Calculated properties

| Crystal | Symmetry | Case | expt. | Theory | Remark | Result |
|---|---|---|---|---|---|---|
| LaPd3Si (lanthanum palladium silicide) | P4/nmm | (1 0 1)-oriented surface | - | DFT (r2SCAN) | - | work function 3.83 eV |
| NaAc3GeS3 | Pm-3m | - | - | DFT (r2SCAN) | - | shear modulus 36 GPa; Young's modulus 88 GPa |
| KNdCl4 | P4/nbm | - | - | r2SCAN+rVV10 | 4f moments left out | net moment 0.00 μB/atom |
| Ni-Pt-Al compound Ni2PtAl3 | Cmmm | interstitial helium | - | DFT (r2SCAN) | - | change of the cell's net moment with one He atom added 0.00 μB |
| NiAs-type MgSe | P6_3/mmc | - | - | DFT (r2SCAN) | - | volume 20.4 Å³/atom |
| Cu2HgSiSe2S2 | C2 | - | - | hybrid DFT (HSE06) | - | theoretical least direct gap 1.23 eV |
| MnIrTe | F-43m | - | - | DFT (r2SCAN) | - | energy above competing phases 185 meV/atom |
| PbO | Aem2 | - | PbO (massicot, Pbcm): bulk modulus 22.7 GPa (single crystal, isothermal, single-crystal XRD compression) | r2SCAN+rVV10 | - | bulk modulus 30 GPa |
| KNi2AlGe (potassium nickel aluminum germanide) | P4/nmm | - | - | r2SCAN+rVV10 | - | density 4.25 g/cm³; cohesive energy 4.01 eV/atom; states at Fermi level 0.747 per eV per atom |
| NiGa16Sn7O40 (nickel gallium tin oxide) | Pmm2 | (0 2 1)-oriented surface, non-spin-polarized | - | DFT (PBEsol) | - | surface energy 0.85 J/m2 |
| KRhSb | P4/nmm | - | - | r2SCAN+rVV10 | - | net moment 0.00 μB/atom |
| Zn3GaO4 | I-42m | (111) surface | - | DFT (r2SCAN) | - | surface energy 0.66 J/m2 |
| Al2(CN2)3(1 3 -1) slab | C2/m | - | - | DFT (r2SCAN) | - | ionization energy 6.14 eV |
| Ti2Ge2F15(2-1-11) slab | P3 | - | - | r2SCAN+U+rVV10 | perhaps lowered by a distortion | surface energy 0.15 J/m2 |
| Cu2FeI4 (copper iron iodide) | I-4 | - | - | r2SCAN+rVV10 | - | volume 30.3 Å³/atom |
| TaS2 (tantalum sulfide) | Pmma | - | TaS2 (hexagonal, P63/mmc): density 6.86 g/cm³; TaS2 (phase not stated): cohesive energy 5.87 eV per atom | r2SCAN+rVV10 | - | density 6.67 g/cm³; energy above competing phases 50 meV/atom; cohesive energy 5.99 eV/atom; states at Fermi level 0.24 per eV per atom |
| ZrSiO4 | I41/amd | - | band gap 7.1 eV (estimate from synchrotron-excited luminescence spectra) | hybrid DFT (HSE06) | - | theoretical band gap 6.49 eV |
| Li2MgSiTe3Se | Pc | - | - | DFT (r2SCAN) | - | shear modulus 13 GPa; Young's modulus 33 GPa |
| Cd3TeSe2 | I-4m2 | - | - | r2SCAN+rVV10 | - | energy of formation -0.65 eV/atom |
| AlO(OH) | Cm | - | AlO(OH) (phase not stated): density 3.014 g/cm³ | DFT (r2SCAN) | - | density 3.03 g/cm³; energy above competing phases 45 meV/atom; cohesive energy 5.36 eV/atom |
| pyrite-type PtBi2 | Pa-3 | - | density 13.526 g/cm³ (pyrite, 298 K) | r2SCAN+rVV10 | - | density 13.34 g/cm³; energy above competing phases 7 meV/atom; cohesive energy 4.01 eV/atom; states at Fermi level 0.27 per eV per atom |
| Rb2LiGdH6 | Fm-3m | (110) surface | - | DFT (r2SCAN) | - | ionization energy 4.91 eV |
| Mg-Cu-Ga compound Mg2Cu3Ga | R-3m | (0001)-oriented surface | - | DFT (r2SCAN) | - | surface energy 1.37 J/m2 |
| Lu-Zr-Pd compound Lu3Zr4Pd4 | I4/mmm | - | - | DFT (r2SCAN) | - | volume 21.0 Å³/atom |
| Ta8Mo7S (tantalum molybdenum sulfide) | P4mm | - | - | r2SCAN+rVV10 | - | depth of a free layer's highest filled level below the vacuum's 3.95 eV; step in the vacuum level across a free layer 0.16 eV; theoretical excess of a free layer's band gap over the crystal's 0.00 eV; net moment of a free layer 0 μB per nm² |
| RhSi | Pnma | elements: metals | - | DFT (r2SCAN) | - | energy of the cheapest swap of two unlike atoms 3.96 eV |
| Y3Sc7O14 (yttrium scandium oxide) | P1 | - | - | DFT (r2SCAN) | - | net moment 0.00 μB/atom |
| Sc2Te2S | R-3m | - | - | DFT (r2SCAN) | - | bulk modulus 25 GPa |
| NaNiVO4 (sodium nickel vanadium oxide) | Imma | - | - | DFT (r2SCAN) | - | net moment 0.00 μB/atom |
| NbMoNi3Si (niobium molybdenum nickel silicide) | R3m | - | - | DFT (r2SCAN) | - | largest atomic moment 0.41 μB; magnetisation 0.25 T; size of the spin polarisation at Fermi level 16 %; lead of parallel spins over the best other order 5 meV per magnetic atom |
| Pt2GeSi | P21/m | - | - | DFT (PBEsol) | - | density 13.10 g/cm³; energy above competing phases -3 meV/atom; states at Fermi level 0.25 per eV per atom |
| Na-Li-Ni-Sn compound NaLi5Ni6Sn6 | P2_1/m | - | - | DFT (r2SCAN) | - | density 6.44 g/cm³; energy above competing phases 50 meV/atom; cohesive energy 3.39 eV/atom; states at Fermi level 0.38 per eV per atom |